First-principles data

[rVV10] Nowotny–Juza LiZnN: formation energy = -0.3 eV per atom; vs observed: formation enthalpy = -137 kJ/mol, or -0.475 eV/atom (powder, high-temperature oxide melt drop solution calorimetry)
[DFT (r2SCAN)] A15 V3Ga (space group Pm-3n): volume = 14 Å³ per atom
[DFT (PBEsol)] 1T-PtS2: lattice constant a = 3.572 Å, lattice constant c = 4.768 Å; vs observed: a = 3.542, c = 5.043 Å (CdI2 type, single crystal)
[optB88-vdW] CdI2-type MgI2 (space group P-3m1): lattice constant a = 4.180 Å, lattice constant c = 6.871 Å; vs observed: a = 4.14 Å (CdI2 type)
[optB86b-vdW] SiI4 (space group Pa-3): lattice constant a = 11.800 Å; vs observed: a = 12.01 Å (cubic)
[DFT (r2SCAN)] spessartine garnet Mn3Al2Si3O12: volume = 10 Å³ per atom; vs observed: volume = 9.83 Å³/atom (293 K, diffraction)
[DFT (r2SCAN)] monoclinic KClO3 (space group P21/m): formation energy = -0.8 eV per atom; vs observed: formation enthalpy = -397.73 kJ/mol (298.15 K)
[DFT (LDA)] β-brass (CuZn) (space group Pm-3m): bulk modulus = 156 GPa; vs observed: bulk modulus = 116 GPa
[DFT (LDA)] LiBa4Ga5Se12 (space group P-42_1c): formation energy = -1.2 eV per atom
[optB88-vdW] Li2GeO3 (space group Cmc2_1): lattice constant a = 9.621 Å, lattice constant b = 5.474 Å, lattice constant c = 4.902 Å; vs observed: a = 9.634, b = 5.481, c = 4.843 Å (diffraction, on the paper's own axes)
[r²SCAN+D4] elpasolite Cs2AgBiBr6: highest phonon at Γ with LO-TO splitting = 178 cm⁻¹
[BLYP] ilmenite-type MnTiO3: lattice constant a = 5.183 Å, lattice constant c = 14.507 Å; vs observed: a = 5.155, c = 14.18 Å (pyrophanite, ilmenite type, 298 K, X-ray diffraction)
[r²SCAN+D3] HgSb4S8 (space group C2/c): lattice constant a = 21.688 Å, lattice constant b = 3.928 Å, lattice constant c = 30.292 Å, cell angle β = 104.12 degrees
[PBE+D3] rock-salt NbC (space group Fm-3m) (remark: without LO-TO splitting): highest zone-center phonon = 542 cm⁻¹; vs observed: zone-centre TO phonon = 17 THz, or 567 cm⁻¹ (zone-centre optical mode, TO and LO not distinguished)
[hybrid DFT (HSE06)] TlAsS2 (space group P21/c): formation energy = -0.3 eV per atom
[HSEsol] CaSi2B2O8 (space group Pnma): static dielectric constant = 7; vs observed: static permittivity = 6.74 (by parallel-plate capacitance, on a single crystal)
[RPBE] IrSe2 (space group Pnma): volume = 21 Å³ per atom; vs observed: volume = 19.35 Å³/atom (diffraction)
[PBE+D3] cubic CeO2: elastic constant C33 = 342 GPa, elastic constant C44 = 53.6 GPa, elastic constant C66 = 53.6 GPa; vs observed: C44 = 60 GPa (fluorite, single crystal, 298 K)
[revPBE] Na3Sn2ClF6 (space group R-3c): lattice constant a = 6.011 Å, lattice constant c = 46.589 Å; vs observed: a = 5.741, c = 43.503 Å (296 K, X-ray diffraction)
[PET-MAD (a learned potential that was trained on r²SCAN), at its own relaxed structure and not DFT's] cotunnite-type SrH2 (space group Pnma): volume = 15 Å³ per atom; vs observed: volume = 14.93 Å³/atom (293 K, diffraction)
[r²SCAN with independent particles and HSE06's gap, where absorption reaches 1 per μm] BeAl2O4 (space group Pnma), r²SCAN-relaxed geometry: theoretical optical gap = 8.37 eV; vs observed: band gap = 9.0 eV (chrysoberyl, single crystal)
[vdW-DF3-opt2] CsCl-type ScIr: formation energy = -1.1 eV per atom; vs observed: formation enthalpy = -0.9297 eV/atom (powder, direct synthesis calorimetry)
[PBE0] Ba4Cu3Ge20 (space group Pm-3n) (remark: perhaps far from converged in the k-mesh): Debye temperature = 238 K; vs observed: Debye temperature = 283 K (clathrate, X-ray powder diffraction)
[BLYP] strontiofluorite (SrF2): longitudinal speed of sound = 5.06 km/s, transverse speed of sound = 2.76 km/s, Debye temperature = 355 K; vs observed: longitudinal speed of sound = 5.435 km/s (fluorite), transverse speed of sound = 2.845 km/s (300 K, Hill average of single-crystal elastic constants), Debye temperature = 380 K
[HISS] CsGdHgSe3 (space group Cmcm), cell and ions relaxed in r2SCAN+rVV10: theoretical least direct gap = 2.70 eV; vs observed: band gap = 2.54 eV (orthorhombic, single crystal, (010) face)
[r²SCAN+D3] BiSbTeSe2 (space group R3m): static dielectric constant = 77; vs observed: BiSbTeSe2 (alloy, R-3m): static permittivity = 200 (in the basal plane, Drude-Lorentz fit of far-infrared reflectivity)
[r²SCANh] skutterudite LaRu4Sb12: lattice constant a = 9.300 Å; vs observed: a = 9.277 Å (single crystal)
[HSE06+D3] CsBi3Se5 (space group Pnma): lattice constant a = 22.132 Å, lattice constant b = 4.082 Å, lattice constant c = 12.256 Å; vs observed: a = 22.74, b = 4.171, c = 12.472 Å (293 K, diffraction, on the paper's own axes)
[vdW-DF2] NbCo3 (space group P6_3mc): formation energy = -0.1 eV per atom; vs observed: NbCo3 (phase not stated): formation enthalpy = -14.1 kcal/mol (298 K)
[r²SCANh] LiAl(PO4)(OH) (space group P-1): theoretical band gap = 7.8 eV
[MS2] ZrSeS (space group P3m1): lattice constant a = 3.730 Å, lattice constant c = 6.379 Å
[rVV10, Reuss's bound, as under hydrostatic pressure] dwornikite (NiSO4·H2O): bulk modulus = 64 GPa; vs observed: bulk modulus = 63.4 GPa (single crystal, single-crystal XRD in a diamond-anvil cell to 2.3 GPa)